1. Rb12Zn17SnS24 (C2, #5): r²SCAN bulk modulus 31 GPa
2. TaN (tantalum nitride) (Pm, #6): r²SCAN bulk modulus 343 GPa; vs observed: TaN (P-6m2): bulk modulus = 369 GPa (powder, synchrotron XRD in a diamond anvil cell to 41 GPa)
3. Th2TeSe3 (Pmn2_1, #31): r²SCAN+rVV10 bulk modulus 88 GPa
4. V5S8 (pentavanadium octasulfide) (C2/m, #12): r²SCAN bulk modulus 53 GPa
5. Eu2Pd6Si (R-3m, #166): r²SCAN bulk modulus 119 GPa
6. Hf2Ni3Si4 (Cmce, #64): r²SCAN bulk modulus 192 GPa
7. Zr2GeN (P6_3/mmc, #194): r²SCAN bulk modulus 166 GPa
8. Co2Ni7 (P-31m, #162): r²SCAN bulk modulus 223 GPa
9. InGaO3 (R-3, #148): r²SCAN bulk modulus 202 GPa
10. La2O3 (lanthanum oxide) (R-3m, #166): r²SCAN bulk modulus 117 GPa; vs observed: La2O3 (P-3m1): bulk modulus = 113 GPa (powder, high-pressure equation of state)
11. Ca2Mo3O8 (P-1): r²SCAN+U bulk modulus 125 GPa
12. Ta49Si23 (P422, #89): r²SCAN bulk modulus 226 GPa
13. Au4AlS4 (I-42m, #121): r²SCAN bulk modulus 25 GPa
14. (As4S6)(S8)3 (P1, #1): r²SCAN+D4 bulk modulus 8 GPa
15. SrThB4C2 (R-3m, #166): r²SCAN bulk modulus 132 GPa
16. ThZrBi (I4/mmm, #139): r²SCAN+rVV10 bulk modulus 94 GPa
17. Ca2Ir (Fd-3m): r²SCAN+rVV10 bulk modulus 23 GPa
18. Hf4ZrN5 (I4/m, #87): r²SCAN bulk modulus 278 GPa
19. ScZrMnAl3 (P6_3mc, #186): r²SCAN bulk modulus 100 GPa
20. YScMg14 (Cm, #8): r²SCAN bulk modulus 40 GPa
21. FeTiN2 (I4_1/amd, #141): r²SCAN bulk modulus 254 GPa
22. HfGa2Al (I4/mmm): r²SCAN bulk modulus 112 GPa
23. GdAl35N36 (P3m1, #156): r²SCAN bulk modulus 205 GPa
24. BaAl2O4 (P6322): r²SCAN bulk modulus 94 GPa
25. Mo2Ni3Ge (P6_3/mmc, #194): r²SCAN bulk modulus 248 GPa
26. CoAl4 (Cmmm): r²SCAN bulk modulus 118 GPa
27. CeCo2P2 (P4/nmm, #129): r²SCAN bulk modulus 162 GPa
28. AlIr2O6 (C2/m, #12): r²SCAN bulk modulus 266 GPa
29. needle-like SrHfSe3 (Pnma): r²SCAN bulk modulus 64 GPa
30. Zn4SeS3 (P-43m, #215): r²SCAN+rVV10 bulk modulus 78 GPa
31. SmZnAsO (P4/nmm, #129): r²SCAN bulk modulus 81 GPa
32. Mg6V2O9 (R-3, #148): r²SCAN bulk modulus 157 GPa